barium calcium tin oxide BaCaSn2O6 [P4/mmm, tetragonal] by MACE-MPA-0 (machine-learned potential) => G_VRH 80.13 GPa, modulus of elasticity (Hill average) 202.3 GPa, second-order elastic constant C11 262.8 GPa, second-order elastic constant C12 87.46 GPa, second-order elastic constant C13 77.53 GPa, second-order elastic constant C33 266.6 GPa
rock-salt TlBr by PET-MAD-S 1.6 (machine-learned potential) => G_VRH 5.10 GPa, modulus of elasticity (Hill average) 14.03 GPa, second-order elastic constant C11 42.36 GPa, second-order elastic constant C12 6.97 GPa, second-order elastic constant C44 1.43 GPa; vs observed: TlBr (Pm-3m): shear modulus = 8.8 GPa, Young's modulus = 23 GPa
LiAsSe2 [C2/m, monoclinic], initialized in the C2/m phase by PET-MAD-S 1.6 (machine-learned potential) => G_VRH 14.81 GPa, modulus of elasticity (Hill average) 36.21 GPa, ν_VRH 0.222, isotropic aggregate VP 3.056 km s⁻¹, transverse sound velocity vt of the polycrystalline aggregate 1.826 km s⁻¹, Debye temperature ΘD from the average sound velocity 213.4 K
gallium nitride GaN by PW91 => G_VRH 99.54 GPa, modulus of elasticity (Hill average) 253.2 GPa, second-order elastic constant C11 330.3 GPa, second-order elastic constant C12 129.9 GPa, second-order elastic constant C13 96.41 GPa, second-order elastic constant C33 358.7 GPa; vs observed: shear modulus = 123 GPa (isotropic average of measured elastic constants), Young's modulus = 287 GPa (wurtzite), C11 = 390 GPa (wurtzite, single crystal, bulk), C12 = 145 GPa (wurtzite, single crystal, bulk), C13 = 106 GPa (wurtzite, single crystal, bulk), C33 = 398 GPa (wurtzite, single crystal, bulk)
Ca5OS4 [I4/mmm] by MACE-MPA-0 (machine-learned potential) => G_VRH 39.47 GPa, modulus of elasticity (Hill average) 96.16 GPa, second-order elastic constant C11 106.1 GPa, second-order elastic constant C12 38.52 GPa, second-order elastic constant C13 23.41 GPa, second-order elastic constant C33 129.3 GPa
Ge2SnN4 [Pm, monoclinic] by PET-OMat-S (machine-learned potential) => G_VRH 55.70 GPa, modulus of elasticity (Hill average) 142.3 GPa, ν_VRH 0.277, Vickers hardness HV from an empirical formula 8.410 GPa, isotropic aggregate VP 5.775 km s⁻¹, transverse sound velocity vt of the polycrystalline aggregate 3.206 km s⁻¹
ScInN2 [P4/mmm] by DFT-LDA => G_VRH 126.7 GPa, modulus of elasticity (Hill average) 315.8 GPa, second-order elastic constant C11 403.0 GPa, second-order elastic constant C12 93.51 GPa, second-order elastic constant C13 135.7 GPa
calcium silver arsenide CaAgAs [P63/mmc, hexagonal] by DFT-LDA => G_VRH 36.21 GPa, modulus of elasticity (Hill average) 92.24 GPa, second-order elastic constant C11 160.3 GPa, second-order elastic constant C12 79.46 GPa, second-order elastic constant C13 32.76 GPa, second-order elastic constant C33 72.49 GPa
TiNiAl2 intermetallic [Fm-3m, cubic] by MACE-MPA-0 (machine-learned potential) => G_VRH 58.56 GPa, modulus of elasticity (Hill average) 155.4 GPa, second-order elastic constant C11 199.9 GPa, second-order elastic constant C12 124.7 GPa, second-order elastic constant C44 78.78 GPa, ν_VRH 0.327
tungsten niobium aluminum nitride WNbAlN3 [P-62m, hexagonal] by PET-OMAD-S (machine-learned potential) => G_VRH 142.7 GPa, modulus of elasticity (Hill average) 367.6 GPa, highest zone-center phonon frequency of the computed cell 771.7 cm^-1, total-energy difference E − E(ordered P-6) -26.46 meV/atom
Hf2Zr2C3N [R3m, rhombohedral] by MACE-MPA-0 (machine-learned potential) => G_VRH 187.6 GPa, modulus of elasticity (Hill average) 456.6 GPa, second-order elastic constant C11 522.4 GPa, second-order elastic constant C12 146.5 GPa, second-order elastic constant C13 146.1 GPa, second-order elastic constant C33 499.9 GPa
Mo6AgPt intermetallic [Pm-3, cubic] by EAM (force field) => G_VRH 110.0 GPa, modulus of elasticity (Hill average) 285.7 GPa, second-order elastic constant C11 423.6 GPa, second-order elastic constant C12 143.6 GPa, second-order elastic constant C44 93.49 GPa